antifluorite Rb2Te in Fm-3m, -3% uniaxial strain along [001] by HSE06 → calculated min. direct gap 2.795 eV
perovskite KTaO3 by TPSS → calculated min. direct gap 2.950 eV; vs observed: smallest direct gap = 4.15 eV (295 K, spectroscopic ellipsometry)
LiF, +1.5% uniaxial strain along [001], other dimensions held by GW (G0W0@PBE) → calculated min. direct gap 13.35 eV; vs observed: unstrained LiF (NaCl structure, Fm-3m): band gap = 13.6 eV
wurtzite SiC, +2% biaxial strain in the (0001) plane by PBEsol+D3(BJ) → calculated min. direct gap 3.580 eV; vs observed: unstrained SiC (cubic, F-43m): smallest direct gap = 6.0 eV (300 K)
NaCl-type SrTe, at 2 GPa by MS2 → calculated min. direct gap 2.687 eV; vs observed: SrTe (Fm-3m) at ambient pressure: smallest direct gap = 3.6 eV (optical spectroscopy)
K2NiF4-type Ba2SnO4 by WC → calculated min. direct gap 3.047 eV
GaAs, -1.5% uniaxial strain along [110], other dimensions held by WC → calculated min. direct gap 0.355 eV; vs observed: unstrained GaAs (zincblende, F-43m): band gap = 1.42 eV (297 K, earlier measurement quoted from literature)
GaAl2PAs2 in #8 by HSE06@PBE → calculated min. direct gap 2.266 eV
Be2C in #225, -1.6% biaxial strain in the (001) plane by GW (G0W0@PBE) → calculated min. direct gap 5.229 eV
MgCdHgS3 in #156 by PBEsol → calculated min. direct gap 0.694 eV
Ga2AlAs2Sb in #119 by optB88-vdW (remark: doubtful: the gap is so narrow that the bands may be crossed or inverted) → calculated min. direct gap 0.023 eV
GaBP2 in #156 by PBE0@PBE → calculated min. direct gap 2.531 eV